Calculated properties

r2SCANh predicts that MgAg₂GeTe₄ (I4̄2m) has a computed smallest direct gap of 0.871 eV.

HSE12s predicts that CuAl₇ (Pmmm) (at the lattice parameters of AgAl₇) has a computed band gap of 0.00 eV.

PBEsol gives Mg₂CdZnTe₄ (Pmm2) a lowest optical phonon at the zone centre (negative if imaginary) of 33.88 cm⁻¹, a mean electronic relative permittivity of 7.093 and a long-wavelength refractive index (mean over directions) of 2.663.

GFN1-xTB (tight binding) predicts that InGa₂BAs₄ (R3m) (-1.6% biaxial strain parallel to (0001)) has a volume of 21.2 Å³/atom.

r2SCAN gives SiGeC₃ (Cm) (remark: doubtful: the cell and its end members may not have kept one structure) an energy of mixing from Si2C3 and Ge2C3 in the C2/m structure of 4.498 meV/atom.

r2SCAN gives Sr₂AuIn₃ (Cm) a density of states within about 0.2 eV of the Fermi level of 0.454 states/eV per atom, a Drude plasma energy (mean over directions) of 3.409 eV and a resistivity times mean free path, ρλ (mean over directions) of 24.80 10⁻¹⁶ Ω m².

r2SCAN+SOC gives Ca₃Ag₂Ga (P4/mmm) a density of states within about 0.2 eV of the Fermi level of 0.567 states/eV per atom.

evGW0@PBEsol predicts that InNbO3 (P4mm) has a computed band gap of 2.83 eV.

LDA predicts that CsBiSTe (R3m) has an electron effective mass of 0.15 m_e.

HSE06 predicts that InGaSSe2 (Cc) (remark: doubtful: it includes the strain energy of another functional's geometry) has an energy of mixing from In2SSe2 and Ga2SSe2 in the I41md structure of -2.614 meV/atom.

LDA predicts that Ga₃AlP₂N₂ (Pm) (remark: doubtful: it includes the strain energy of another functional's geometry) has an energy of mixing from Ga3AlP4 and Ga3AlN4 in the Pm structure of 171.1 meV/atom.

MS-B86bl predicts that BeSiSb₂ (I4̄2d) has a volume of 24.9 Å³/atom.

PBEsol predicts that AgMgRhH₆ (F4̄3m) has a bulk modulus of 79 GPa.

PBEsol gives Rb2ScInBr6 (R-3) (remark: doubtful) a hole mass (harmonic mean over directions) of 0.810 m_e.

When unstrained GeO2 (P42/mnm) is measured, the volume is 9.21 Å³/atom (diffraction). PET-OMAD-S (machine-learned potential) gives rutile germanium dioxide (P4₂/mnm) (-0.75% biaxial strain parallel to (110)) a volume of 9.3 Å³/atom.

PBEsol gives LaYO₄ (P1) (+4.5% biaxial strain in (010), no Poisson relaxation) an energy relative to the unstrained cell of 38.33 meV/atom and a mean in-plane stress, positive in tension of 8.743 GPa.

r2SCAN gives FrLi₃S₂ (P3̄m1) a volume of 33.7 Å³/atom.

PBEsol predicts that Mg₂PtPd (P4/mmm) has a bulk modulus of 120 GPa.

In the lab, YSi (Cmcm) shows a = 4.25 Å (on the paper's own axes) and a density of 4.53 g/cm³ (X-ray). r2SCAN predicts that CrB-type yttrium monosilicide has a lattice constant a of 4.287 Å, a lattice constant b of 10.56 Å, a lattice constant c of 3.838 Å, a density of 4.471 g/cm³ and a mean distance to the nearest neighbour of 2.728 Å.

TPSS predicts that Sc4BiTe4 (C2/m) has a density of states within about 0.2 eV of the Fermi level of 0.363 states/eV per atom.

MEAM (force field) predicts that L12 MnNi3 (Pm-3m) (-1% uniaxial strain along [001]) (remark: without LO-TO splitting) has a highest zone-center phonon of 323 cm-1.

SevenNet-0 (machine-learned potential) predicts that HfVN₂ (I4₁/amd) (remark: not the ground state; without LO-TO splitting) has a highest zone-center phonon of 426 cm-1.

PBEsol predicts that Ba₃AlO (Pm3̄m) (at the lattice parameters of Ca₃AlO) has a computed band gap of 0.00 eV.

MACE-MPA-0 (machine-learned potential) gives Mg₃SSe₂ (P3m1) a volume of 25.8 Å³/atom.

PET-OMat-S+D3(BJ) (machine-learned potential) gives MgCd₂Zn₅O₈ (P3m1) a lowest optical phonon at the zone centre (negative if imaginary) of 29.95 cm⁻¹, a mean lattice thermal conductivity at 300 K of 12.23 W/(m K), a lattice thermal conductivity across the c axis at 300 K of 15.31 W/(m K), a lattice thermal conductivity along the c axis at 300 K of 6.063 W/(m K) and a mean lattice thermal conductivity at 300 K with a single isotope of each element of 12.99 W/(m K).

r2SCAN predicts that Rb₂Li₂Cd₂Se₃S (C2) has a density of 4.256 g/cm³, a mean distance to the nearest neighbour of 2.797 Å, a lattice constant a of 6.090 Å, a lattice constant b of 14.28 Å, a lattice constant c of 6.091 Å and a β of the conventional cell of 90.20 °.

r2SCAN gives La₃FeSb (P4mm) a volume of 28.8 Å³/atom.

PBEsol on HSE06 bands with spin–orbit coupling predicts that RbZnP (P6̄m2) has an electron mobility at 300 K (mean over directions) of 385.5 cm²/(V s), an electron mobility at 300 K (in the basal plane) of 445.3 cm²/(V s), an electron mobility at 300 K (along c) of 265.9 cm²/(V s), a hole mobility at 300 K (mean over directions) of 45.20 cm²/(V s), a hole mobility at 300 K (in the basal plane) of 66.31 cm²/(V s) and a hole mobility at 300 K (along c) of 2.995 cm²/(V s).

r2SCAN predicts that AgAuCuNbTe₄ (P222) has a hole mass (harmonic mean over directions) of 0.434 m_e.

PBEsol predicts that Ag₂Cu₃In (P6̄2m) has a resistivity at 300 K of 6.9 μΩ cm.

optPBE-vdW gives RuPtAl₂ (P4/mmm) a formation energy of -0.92 eV/atom.

PBEsol gives RbGaH₄ (F4̄3m) (+0.5% biaxial strain parallel to (111)) a static dielectric constant of 5.8.